Within DD-r2SCANH, a neutral O vacancy (3-fold site) in MgC2O4 (P21/c) (28-atom cell) is found to have a calculated gap between filled and empty levels of 5.055 eV.
The (110) face of HfZrBi intermetallic (I4mm, #107) (13.2 Å slab) was studied in HSE06, where its calculated band gap equals 0.0 eV.
Within LDA, O substituting for S (6-fold site) in Nb3S4 (P63/m) (1 in 16) is found to have a density of states within about 0.4 eV of the Fermi level of 0.443 states/eV per atom.
Within BLYP, the lanthanum platinum germanide LaPtGe$_{2}$ (Cmcm, #63) (remark: doubtful: it includes the strain energy of another functional's geometry) is found to have a formation energy of -0.8 eV per atom.
Within r2SCAN+D3(BJ), the (10$\bar{1}$0) face of Au$_{2}$Cu intermetallic (P$\bar{6}$2m, #189) (19.5 Å slab) is found to have a surface energy of 1.6 J/m².
Within r2SCAN, the scandium rhodium nickel boride ScRh$_{2}$NiB (P4/mmm, #123) is found to have a lattice constant a of 4.099 Å and a lattice constant c of 3.857 Å.
The (110) surface of Ti2CO (I41/amd) (7.5 Å film) was studied in HSE06, where its work function equals 3.1 eV.
Within r2SCAN+D3(BJ), the (10-10) surface of Sc3As2S (P-3m1) (16.3 Å film) is found to have a work function of 3.9 eV.
Within HSE06, the (100) face of calcium palladium gallium germanide CaPd$_{2}$GaGe (P4/nmm, #129) (6.2 Å slab) is found to have a calculated band gap of 0.0 eV.
Within PBEsol, the point defect Cl$_\text{B}$ in scandium manganese iron boride ScMnFeB$_{2}$ (I$\bar{4}$m2, #119) (with 25% chlorine) is found to have a lattice constant a of 3.484 Å, a lattice constant c of 9.135 Å, a mean distance from the doped site to its nearest neighbour of 2.170 Å and a change in volume per atom of 8.686 %.
Within r2SCAN, the point defect Br$_\text{Se}$ (site 2 of 2) in Ag$_{2}$HgSiSe$_{3}$Te (Cm, #8) (1-in-12 replacement) (remark: doubtful: a label or description may not fit the structure that was computed) is found to have a mean distance from the doped site to its 4 nearest neighbours of 3.094 Å.
Within r2SCAN, the (001) surface of TaW2Mo8 (C2/m) (5.9 Å film) is found to have a work function of 3.8 eV.
Hg$_{4}$Si$_{3}$GeS$_{4}$ (Cm, #8) was studied in PET-OMAD-S (machine-learned potential), where its transverse speed of sound in a polycrystal equals 1.349 km/s and its elastic Debye temperature equals 162.8 K.
Within HISS+SOC, the (110) surface of ZrGe (Pnma) (3.4 Å film) is found to have a work function of 3.8 eV.
Within HSE06, Co substituting for Ni (site 4 of 4) in TiMoNi4Si9 (Cm) (1 in 12) is found to have a substitution energy of -0.2 eV.
The (0001) face of Mg$_{3}$Hf$_{3}$Zr intermetallic (P6$_{3}$/m, #176) (4.9 Å slab) was studied in HSE06 (remark: doubtful: it includes the strain energy of another functional's geometry), where its surface energy equals 1.3 J/m².
Within HSE06, the (001) surface of Co6Cu (C2/m) (7.3 Å film) is found to have a magnetic moment of 1.7 μB per atom.
Within r2SCAN+SOC, the neutral point defect Va$_\text{W}$ (next to 2 Mo and 6 W) in W$_{8}$Mo intermetallic (I4/mmm, #139) (27-atom simulation cell) is found to have a density of states within about 0.4 eV of the Fermi level of 0.491 states/eV per atom.
Within PBEsol, the point defect Bi$_\text{Mg}$ (4-fold site) in Mg$_{2}$SiO$_{4}$ (Cmc2$_{1}$, #36) (1-in-20 replacement) is found to have a substitution energy of 7.3 eV.
Within r2SCAN+SOC, a neutral Cu vacancy (site 1 of 2) in Y5ScCu4 (P4/mmm) (40-atom cell) is found to have a density of states within about 0.4 eV of the Fermi level of 0.932 states/eV per atom.
the tin tantalum niobium oxide SnTaNbO$_{6}$ (Cm, #8) was studied in r2SCAN, where its formation energy equals -2.6 eV per atom.
The (110) surface of K2PdF4 (C2/m) (10.0 Å film) was studied in CHGNet 0.3.0+D3(BJ) (machine-learned potential), where its surface energy equals 0.4 J/m².
Bi substituting for Li in ferroelectric LiTaO3 (R3c) (12.5% Bi) was studied in DD-RSH-CAM (remark: doubtful: the moment doesn't fit the electron count, so bands are partly filled on this k-mesh), where its calculated widest gap near the Fermi level equals 4.335 eV, its calculated gap between filled and empty levels equals 0.000 eV, its net spin moment of the cell equals 0.750 μB and its largest spin moment on one atom equals 0.153 μB. Experimentally, undoped LiTaO3 (R3c) has a band gap of 4.64 eV (optical absorption edge).
The neutral point defect P$_\text{Sb}$ (site 2 of 5) in In$_{3}$Al$_{3}$PSb$_{5}$ (P3m1, #156) (36-atom cell, μ$_{i}$ = μ$_{i}$(pure element)) was studied in SevenNet-l3i5 (machine-learned potential), where its formation energy equals -0.3 eV.
Within r2SCAN, Ga substituting for Si (5-fold site) in Sr2Pd4ZnSi3 (P-4m2) (16.7% Ga) is found to have a lattice constant a of 4.369 Å, a lattice constant c of 9.930 Å, a mean distance from the doped site to its 5 nearest neighbours of 2.588 Å and a change in volume per atom of 1.154 %.
HgZn4Se2S2Te (Pm) was studied in Stillinger-Weber (force field), where its volume equals 24 Å³ per atom.
Within r2SCAN, the point defect Ag$_\text{Ni}$ (site 2 of 2) in magnesium nickel oxide MgNi$_{4}$O$_{8}$ (R$\bar{3}$m, #166) (1-in-8 replacement) (remark: doubtful: the moment doesn't fit the electron count, so bands are partly filled on this k-mesh) is found to have a calculated gap between filled and empty levels of 0.000 eV.
The (11$\bar{2}$0) face of indium zinc vanadium fluoride InZnVF$_{6}$ (P312, #149) (10.7 Å slab) was studied in HSE06, where its magnetic moment equals 0.2 μB per atom.
The (11$\bar{2}$0) face of Ru$_{4}$RhNi intermetallic (P3m1, #156) (6.7 Å slab) was studied in HSE06, where its calculated band gap equals 0.0 eV.
Within HISS, the (100) surface of Ga2O3 (Pbcn) (7.4 Å film) is found to have a calculated smallest direct gap of 5.158 eV. Experiment gives bulk Ga2O3 (β, monoclinic, C2/m) a smallest direct gap of 4.76 eV.
The (110) face of Ir$_{3}$Ni intermetallic (Pmmm, #47) (8.7 Å slab) was studied in LDA, where its density of states within about 0.2 eV of the Fermi level equals 1.300 states/eV per atom.
Within PBEsol, SrCaScAgTe$_{4}$ (P2/m, #10) is found to have a formation energy of -1.2 eV per atom.